Calculated properties

We ran MACE-MPA-0 (machine-learned potential) on Sr₄Zr₄O₁₁ in Amm2, #38 and found that its V/N is 15.2 Å^3/atom.

We ran PBEsol on Ga3Al3Sb2PAs3 in Cm (-3% uniaxial strain along [100]) and found that its V/N is 23.8 Å^3/atom.

When niobium(IV) telluride in P-6m2, #187 (uniaxial strain ε = -2% along [1-100]) is calculated with rVV10, the V/N is 27.5 Å^3/atom. When unstrained NbTe2 (C2/m) is measured, the volume is 26.20 Å³/atom (diffraction).

When Zr₄Pd₄In₂BiSb in I-4, #82 (+1% (001) biaxial strain) is calculated with HSE06, the V/N is 21.8 Å^3/atom.

We ran PBEsol on Ir5Co7 in P3m1 (remark: not the ground state) and found that its V/N is 12.2 Å^3/atom.

When Pt₆GaGe in I-42m, #121 is calculated with PBEsol, the V/N is 14.9 Å^3/atom.

We ran TPSS on nickel (uniaxial strain ε = -0.75% along [111]) and found that its V/N is 10.4 Å^3/atom. Experiment gives unstrained Ni (Fm-3m) a volume of 10.94 Å³/atom (diffraction).

When Cd₃HgS₂Te₂ in R3m, #160 is calculated with HSE06, the V/N is 30.2 Å^3/atom.

When PtTa₂S₄Se₂ in C2/m, #12 is calculated with rev-vdW-DF2, the V/N is 20.2 Å^3/atom.

We ran HSE06+D3 on H2InCl5 in P1 and found that its V/N is 26.8 Å^3/atom.

When columbium carbide in P-6m2, #187 is calculated with PET-MAD-S 1.6 (machine-learned potential), the V/N is 11.7 Å^3/atom. Measurements on NbC (Fm-3m) find a volume of 11.16 Å³/atom (diffraction).

We ran PBEsol on zincblende magnesium telluride (uniaxial strain ε = -3% along [111]) and found that its V/N is 32.9 Å^3/atom. When unstrained MgTe (P63mc) is measured, the volume is 33.00 Å³/atom (diffraction).